| Crystal | Space group | Case | Theory | Remark | Result | expt. |
|---|---|---|---|---|---|---|
| rock-salt NiO | - | -2.4% (001) biaxial strain | PBE | doubtful | V/N 8.9 Å³ per atom | unstrained NiO (Fm-3m): volume 9.08 Å³/atom (diffraction) |
| Sb2 Te3 | R$\bar{3}$m, no. 166 | uniaxial [11$\bar{2}$0] strain of +1.5% | PBE+D3(BJ) | - | V/N 31.6 Å³ per atom | unstrained Sb2 Te3 (R-3m): volume 31.24 Å³/atom (diffraction) |
| Cd4 Mg1 Te5 | Imm2, no. 44 | +2.4% (010) biaxial strain | PBE | - | V/N 36.9 Å³ per atom | - |
| Ge1 S2 | - | 2D form, ε$_{yy}$ = +3%, other strain components zero, y in-plane and ⊥ shortest lattice vector | HSE06@PBE | - | calculated electronic band gap 2.25 eV | - |
| Fe3 La2 Ru3 Si4 | P2/m, no. 10 | uniaxial [010] strain of -1.5% | PBE | - | DOS within ~0.4 eV of E$_{F}$ 0.836 states/eV per atom; spin polarisation in the vicinity of the Fermi level -44.26 %; largest on-site spin moment 1.553 μB; axial stress under uniaxial loading (tensile positive) -1.873 GPa | - |
| Ga1 Mn3 N1 | Pm$\bar{3}$m, no. 221 | collinear AFM, moments changing sign from one (111) plane to the next | SCAN | - | DOS within ~0.4 eV of E$_{F}$ 0.592 states/eV per atom; largest on-site spin moment 2.889 μB | Ga1 Mn3 N1 (cubic, Pm-3m): ordered moment 2.34 μB (for Mn, 4.2 K) |
| Sr2ZrRuO6 | P4/mbm | -1% uniaxial strain along [110] | MACE-MPA-0 (machine-learned potential) | - | elastic strain energy 0.785 meV per atom; axial stress under uniaxial loading (tensile positive) -1.891 GPa | - |
| Zn5HgTe6 | P3m1 | - | Stillinger-Weber (force field) | - | V/N 29.2 Å³ per atom | - |